Computed values

When GaAlAsSb in R3m is calculated with PET-MAD-S 1.6 (machine-learned potential) (remark: without LO-TO splitting), the top zone-centre optical mode is 329 cm⁻¹.

When hcp titanium (+2.4% (0001) biaxial strain) is calculated with PBEsol (remark: without LO-TO splitting), the top zone-centre optical mode is 218 cm⁻¹.

We ran PW91 on wurtzite SiGe in P63mc, no. 186 ([11-20] axis strained uniaxially by -3%) (remark: without LO-TO splitting) and found that its top zone-centre optical mode is 411 cm⁻¹. Experiment gives Si0.5Ge0.5 (diamond-type random alloy, Fd-3m) a highest zone-centre phonon of 490 cm⁻¹ (film, 300 K, Raman scattering).

We ran PBEsol on sodium hexafluoroindate in Fm-3m, no. 225 (under 10 GPa) (remark: without LO-TO splitting) and found that its top zone-centre optical mode is 650 cm⁻¹.

We ran EAM (force field) on intermetallic PdAu in Pm-3m, no. 221 (remark: without LO-TO splitting) and found that its top zone-centre optical mode is 147 cm⁻¹.

We ran GFN1-xTB (tight binding) on GeSi7 in P-43m (+2% uniaxial strain along [111], other dimensions held) (remark: without LO-TO splitting) and found that its top zone-centre optical mode is 426 cm⁻¹.

We ran PET-OMAD-S (machine-learned potential) on a two-dimensional structure of AuHO2 (remark: without LO-TO splitting) and found that its top zone-centre optical mode is 1408 cm⁻¹.

When intermetallic MoCoNi2 in F-43m, no. 216 is calculated with SevenNet-l3i5 (machine-learned potential) (remark: without LO-TO splitting), the top zone-centre optical mode is 188 cm⁻¹.

We ran EAM (force field) on intermetallic Fe4CoPt5 in P4/mmm, no. 123 (remark: without LO-TO splitting) and found that its top zone-centre optical mode is 239 cm⁻¹.

We ran GFN1-xTB (tight binding) on Al6P5As in Pmm2 (remark: without LO-TO splitting) and found that its top zone-centre optical mode is 417 cm⁻¹.

When hafnium germanate in P-421m, no. 113 is calculated with r2SCAN (remark: without LO-TO splitting), the top zone-centre optical mode is 828 cm⁻¹.

When Hf3ZrO8 (hafnium zirconium oxide) in P-42m, no. 111 (-3% strain along the [001] axis, no transverse cell relaxation) is calculated with PBEsol (remark: without LO-TO splitting), the top zone-centre optical mode is 715 cm⁻¹.

When HgTe in P3221 (-2% biaxial strain in the (0001) plane) is calculated with PBE (remark: without LO-TO splitting), the top zone-centre optical mode is 165 cm⁻¹. When HgTe (zinc blende, F-43m) is measured, the highest zone-centre phonon is 116 cm⁻¹ (film, 1.5 K, resonant Raman scattering).

We ran PET-OMat-S (machine-learned potential) on Na2MnNiO4 (sodium manganese nickel oxide) in I-4m2, no. 119 (remark: without LO-TO splitting) and found that its top zone-centre optical mode is 544 cm⁻¹.

We ran SevenNet-l3i5 (machine-learned potential) on SnSi2Ge3 in Imm2, no. 44 (remark: without LO-TO splitting) and found that its top zone-centre optical mode is 343 cm⁻¹.

When InScN2 (indium scandium nitride) in P3m1, no. 156 ([1-100] axis strained uniaxially by +2%) is calculated with PBEsol (remark: without LO-TO splitting), the top zone-centre optical mode is 553 cm⁻¹.

When CdZnSSe in P3m1 is calculated with RPBE (remark: without LO-TO splitting), the top zone-centre optical mode is 268 cm⁻¹.

When HfMoN2 in P-6m2 is calculated with PBEsol (remark: without LO-TO splitting), the top zone-centre optical mode is 551 cm⁻¹.

When ZnIn2Te4 in I-4 is calculated with PBEsol (remark: without LO-TO splitting), the top zone-centre optical mode is 184 cm⁻¹. In experiments on it, the highest zone-centre phonon is 171 cm⁻¹ (far-infrared reflectivity).

When a two-dimensional structure of indium monosulfide is calculated with PBEsol (remark: without LO-TO splitting), the top zone-centre optical mode is 291 cm⁻¹.

When InGaAs2 in P3m1 (on the lattice of InGaSb2) is calculated with r2SCAN (remark: without LO-TO splitting), the top zone-centre optical mode is 181 cm⁻¹.

We ran PBE on GaAl2N2As in P3m1, no. 156 (remark: without LO-TO splitting) and found that its top zone-centre optical mode is 688 cm⁻¹.

When Ag5InBiO6 in P312 is calculated with MACE-MPA-0 (machine-learned potential) (remark: without LO-TO splitting), the top zone-centre optical mode is 448 cm⁻¹.

When hexagonal close-packed silver (under biaxial strain of +2.4% in the (10-10) plane, other dimensions fixed) is calculated with EAM (force field) (remark: without LO-TO splitting), the top zone-centre optical mode is 143 cm⁻¹.